Simulation summary

DFT-PBEsol predicts that the (101) surface of Ba-122 (Ba122) (film 11.2 angstroms in thickness) (remark: doubtful: a missing or small moment may come from starting with too little spin, or none) has a work function of 4.21 eV. In experiments on BaFe2As2 (122-type iron arsenide, I4/mmm), the work function is 1.8 eV ((001) face, photoemission spectroscopy). DFT-PBEsol gives N at the O position (4-fold site) in orthorhombic hafnium zirconium titanium oxide HfZr2TiO8 [Fmm2] (1 of 16 replaced) (remark: doubtful: it relaxed to a cell whose proportions differ from the given one's by over 8%) a substitution energy of 5.31 eV. revPBE gives cubic SrMgAlTaO6 [F-43m] a mean electron effective mass of 0.38 electron masses. DFT (r2SCAN) predicts that tetragonal Ga2AlSbAs2(100) [I-4m2] (film 8.2 angstroms in thickness) has an ionization potential of 4.99 eV.